Task: estimate the PBEsol result for monoclinic Al2Sc5N7 (space group C2/m) (-1% (001) biaxial strain).
Answer: lattice constant a 10.10 Å, lattice constant b 3.048 Å, lattice constant c 9.385 Å, density 4.357 g/cm³, mean distance to the nearest neighbour 2.127 Å and shortest distance from N to its first shell of neighbours 2.087 Å

Task: estimate the PBEsol result for tetragonal Cu3Ir3W2 (space group P-4m2) (under 15 GPa).
Answer: lattice constant a 3.704 Å, lattice constant c 7.546 Å, density 18.20 g/cm³, mean distance to the nearest neighbour 2.596 Å and mean distance from the W site to its 12 nearest neighbours 2.636 Å

Q: What does r2SCAN give for monoclinic ordered Ge0.25Si0.75 (space group P2/m) (-2.4% (100) biaxial strain)?
A: The lattice constant a is 6.766 Å, the lattice constant b is 3.796 Å, the lattice constant c is 6.564 Å, the density is 3.265 g/cm³, the mean distance to the nearest neighbour is 2.333 Å and the shortest distance from Si to its first shell of neighbours is 2.325 Å.

Q: What does PBEsol give for orthorhombic Sn2AuSb2 (space group Aea2)?
A: The lattice constant a is 6.567 Å, the lattice constant b is 12.07 Å, the lattice constant c is 6.407 Å, the density is 8.869 g/cm³, the mean distance to the nearest neighbour is 2.878 Å and the shortest distance from Au to its first shell of neighbours is 2.874 Å.

Q: What does PBE give for tetragonal barium indium niobate (space group P4/mmm) (+0.5% (001) biaxial strain)?
A: The lattice constant a is 4.190 Å, the lattice constant c is 8.492 Å, the density is 6.441 g/cm³, the mean distance to the nearest neighbour is 2.204 Å, the shortest distance from In to its first shell of neighbours is 2.095 Å and the longest distance from In to its first shell of neighbours is 2.310 Å.

Q: What does PBE give for Y2ScNbO7 (space group Cm) (-2.4% biaxial strain in the (010) plane)?
A: The lattice constant a is 6.665 Å, the lattice constant b is 9.883 Å, the lattice constant c is 5.366 Å, the density is 4.088 g/cm³, the mean distance to the nearest neighbour is 1.974 Å and the shortest distance from O to its first shell of neighbours is 1.816 Å.

Q: What does PBE+D3(BJ) give for SiS2-type beryllium bromide?
A: The lattice constant a is 5.505 Å, the lattice constant b is 10.42 Å, the lattice constant c is 5.499 Å, the density is 3.554 g/cm³ and the mean distance to the nearest neighbour is 2.189 Å.
Measurements on BeBr2 (Ibam) find a = 5.569, b = 10.405, c = 5.543 Å (diffraction, on the paper's own axes) and a density of 3.465 g/cm³ (orthorhombic, 298 K).

Task: estimate the rev-vdW-DF2 result for tetragonal Tl2Co3CrSe4 (space group P-4m2) (remark: doubtful).
Answer: lattice constant a 3.854 Å, lattice constant c 13.62 Å, density 7.825 g/cm³ and mean distance to the nearest neighbour 2.548 Å